Computed values

r2SCAN run on intermetallic Ta2W3Mo2 [R-3m] finished: K0 = 274 GPa
G0W0 from r²SCAN run on InGeTe3 [P-31m], atoms: as cut finished: theoretical G₀W₀ quasiparticle band gap = 1.15 eV
r2SCAN run on hafnium zirconium nitride (HfZr2N4) [Cmcm] finished: optical dielectric constant calculated with r2SCAN = 11.10
r²SCAN+U run on NaCaMgFeSi4O12 [C2], (1 1 -1) surface finished: γ_surf = 1.25 J/m^2
r²SCAN+D4 run on Si4TeS3 [P-1] finished: area-normalized exfoliation energy = 33.3 meV/Å², isolated-layer ionization energy IE (work function if metallic) = 5.399 eV, net magnetic moment per unit area of a freestanding monolayer = 0 μB per nm², theoretical monolayer Eg,dir − Eg = 0.05 eV, theoretical bandgap difference ΔEg (isolated layer minus bulk crystal) = 1.59 eV
r²SCAN+rVV10 run on ZnBeO2 [Pna21] finished: mass density = 4.92 g/cc, energy relative to competing phases = 22 meV/atom, atomisation energy per atom = 5.12 eV per atom
r2SCAN run on intermetallic Er3CuGa3 [C2/m] finished: E_form = -0.67 eV per atom
HSE06 run on eulytite (Bi4Si3O12) finished: theoretical VBM–CBM gap = 5.35 eV; vs observed: optical gap = 4.35 eV (single crystal, transmission cut-off wavelength)
r2SCAN run on intermetallic FeNi [I41/amd] finished: magnetic moment = 1.84 μB/atom; vs observed: Fe0.5Ni0.5 (alloy, Fm-3m): saturation moment per atom = 1.56 μB (single crystal, 300 K, disordered, volume magnetization)
r2SCAN run on intermetallic Ti3NbAl2 [P-3m1], (01-12) surface finished: γ_surf = 2.14 J/m^2
r²SCAN+rVV10 run on lead tin vanadium telluride (Pb23Sn8VTe32) [Cm] (remark: the magnetic order is undecided) finished: magnetic moment = 0.05 μB/atom
r2SCAN run on intermetallic MoAl [P4/nmm], (0 0 1) surface finished: γ_surf = 1.23 J/m^2